Computed values

We ran r2SCAN on Si in P2/m and found that its V/N is 22 Å³ per atom. When Si (Fd-3m) is measured, the volume is 20.02 Å³/atom (298 K, diffraction).
We ran r2SCAN on IrScZn2 in Fm-3m and found that its V/N is 15 Å³ per atom.
We ran r2SCAN on Na2FeIO6 in P21/c and found that its V/N is 11 Å³ per atom.
We ran r2SCAN on NaCd2 in Fd-3m and found that its V/N is 25 Å³ per atom.
We ran r²SCAN+rVV10 on AuBr2K in P21/c and found that its V/N is 31 Å³ per atom.
We ran r2SCAN on LiN in Immm and found that its V/N is 9 Å³ per atom.
We ran r²SCAN+rVV10 on chalcopyrite CuGaTe2 and found that its V/N is 27 Å³ per atom.
We ran r2SCAN on Zn3WN4 in Pmn21 and found that its V/N is 12 Å³ per atom.